DFT results

Within r2SCAN meta-GGA, Mo2 Ni1 [I4/mmm] is found to have a calculated band-gap energy of 0.00 eV.

Within r2SCAN meta-GGA, Mn1 Pt2 Sc1 [I4/mmm] is found to have a crystal density of 12.45 g/cc, a formation energy with respect to competing phases of 39 meV per atom, an energy of cohesion of 5.66 eV/atom and a DOS at EF of 0.36 per eV per atom.

A (100) slab of As1 In2 Sb1 [P-4m2] was studied in r2SCAN+rVV10, where its specific surface energy equals 0.59 J m-2.

O4 Pb1 Zr1 [P2/c] was studied in r2SCAN meta-GGA, where its crystal density equals 7.62 g/cc, its formation energy with respect to competing phases equals 35 meV per atom and its energy of cohesion equals 5.60 eV/atom.

Cu2 Hg1 Se3 [R3m] was studied in r2SCAN+rVV10, where its net spin moment equals 0.00 Bohr magnetons per atom.

Within r2SCAN with spin-orbit coupling, Cd3 Se4 Te1 Zn2 [Imm2] is found to have a r²SCAN spin-splitting energy ΔE at the CBM of 0.000 meV, a CBM k-linear spin-splitting strength (r2SCAN+SOC) of 0.07 eV Å, a r2SCAN Rashba fraction of the CBM spin texture of 74 %, a proportion of conduction band edge spin polarization along one axis, r2SCAN meta-GGA of 94 %, a r²SCAN-calculated overall uniaxial share of spin polarisation at the conduction band edge of 94 % and a ΔE_valley (VBM, r2SCAN) of 0.000 meV.

A (103) slab of Be1 Pt2 Ta1 [P4/mmm] was studied in r2SCAN meta-GGA, where its work function equals 4.82 eV.

Ir1 Pt5 [C2/m] was studied in r2SCAN meta-GGA, where its shear modulus G equals 79 GPa and its E-modulus equals 218 GPa.

4H-SnS2 was studied in r2SCAN+rVV10, where its formation energy from the elements equals -0.52 eV/atom. In experiments on SnS2 (P-3m1), the formation enthalpy is -167.4 kJ/mol (298 K).

A (110) slab of Si1 W1 [P4/nmm] (slab: large) was studied in RPBE, where its adsorption energy of atomic hydrogen at the GGA-RPBE level equals -0.29 eV, its energy of adsorption of OH (GGA-RPBE) equals -0.569 eV and its H adsorption energy minus OH adsorption energy (RPBE) equals 0.28 eV.

Ag16Cd7SnSi8S32 [Cm] was studied in r2SCANh, where its net spin moment equals 0.00 Bohr magnetons per atom.

Within r2SCAN+rVV10, the (100) surface of La3Zn11 [Immm] is found to have a specific surface energy of 1.26 J m-2.

Cl6 Li2 Tc1 [R-3] was studied in HSE06 hybrid DFT, where its calculated direct gap Eg^dir equals 3.24 eV.

Within r2SCAN+rVV10, Bi3 Sb1 [R-3m] is found to have a net spin moment of 0.00 Bohr magnetons per atom.

The (130) surface of BaLuCuS3 [Cmcm] was studied in r2SCAN meta-GGA, where its specific surface energy equals 0.51 J m-2.

Within r2SCAN meta-GGA, In1 Sc2 Te4 [Cmcm] is found to have a crystal density of 5.69 g/cc, a formation energy with respect to competing phases of 100 meV per atom, an energy of cohesion of 3.86 eV/atom and a DOS at EF of 0.18 per eV per atom.

Within G0W0 from r2SCAN, Cd1 Ga4 P4 S1 [R3m] is found to have a calculated G0W0 band gap of 2.49 eV.

Within r2SCAN meta-GGA, C3 Hg2 Ti5 [R-3m] is found to have a net spin moment of 0.00 Bohr magnetons per atom.

The (103) surface of Sr2NiNbO6 [I4/m] was studied in r2SCAN meta-GGA, where its specific surface energy equals 1.15 J m-2.

Within HSE06 hybrid DFT, Ag1 In1 Se2 [R-3m] is found to have a calculated band-gap energy of 0.14 eV. In experiments on Ag1 In1 Se2 (chalcopyrite, I-42d), the band gap is 1.24 eV (direct).

wurtzstannite Cu2ZnSnS4 was studied in r2SCAN+rVV10, where its bulk elastic modulus equals 80 GPa. As measured, Cu2ZnSnS4 (ordered kesterite, I-4) has a bulk modulus of 74 GPa (300 K, high-pressure powder XRD).

Within r2SCAN meta-GGA, Al1 Ca3 Pd3 [Cmcm] is found to have a volume per atom of 22.3 Å³ per atom.

A (021) slab of As12 Be8 P4 Si1 Sn7 [P1] was studied in r2SCAN meta-GGA (remark: may be polar), where its specific surface energy equals 0.96 J m-2.

paraelectric K2SeO4 was studied in r2SCAN+rVV10, where its shear modulus G equals 12 GPa and its E-modulus equals 31 GPa.

Ba2 Si1 Te4 [P21/m] was studied in HSE06 hybrid DFT, where its calculated direct gap Eg^dir equals 1.83 eV.

Within r2SCAN meta-GGA, TlPdSe [Pnma] is found to have a crystal density of 7.90 g/cc, a formation energy with respect to competing phases of 123 meV per atom, an energy of cohesion of 3.20 eV/atom and a DOS at EF of 0.33 per eV per atom.

pyrochlore Y2Ge2O7 [Fd-3m] was studied in r2SCAN meta-GGA, where its volume per atom equals 11.1 Å³ per atom. In experiments on Y2Ge2O7 (P43212), the volume is 13.01 Å³/atom (295 K, diffraction).

Within r2SCAN, against HSE06's band edges, a substitutional Sb impurity at the Te site in O41 Sr7 Te12 V4 [P-1] is found to have a donor level below the CBM of 2.22 eV, a deepest defect level measured from the nearest band edge of 1.77 eV and a dopant acceptor ionisation energy from the valence-band edge of 1.77 eV.

Ba7 O32 Sn12 Sr1 [Cm] was studied in r2SCANh, where its formation energy from the elements equals -2.28 eV/atom.

A (211) slab of cubic ScB12 was studied in DFT (PBEsol), where its specific surface energy equals 3.06 J m-2.

Within r2SCAN+D4, CuC3N3H4Br [P-1] is found to have a volume per atom of 11.9 Å³ per atom. In experiments on it, the volume is 12.20 Å³/atom (203 K, diffraction).

A (001) slab of P1 Pd1 Sc1 [Pnma] was studied in RPBE (remark: on (001), next to P, Pd and Sc), where its Ea(N2(g) dissociative adsorption, RPBE) equals 2.64 eV, its ΔE‡(N2* dissociation, RPBE) equals 2.89 eV, its RPBE energy of the N2 dissociation transition state relative to the gas-phase molecule and clean surface equals 2.636 eV and its dissociative chemisorption energy of N2 with fragments on neighbouring sites at the RPBE level equals 1.61 eV.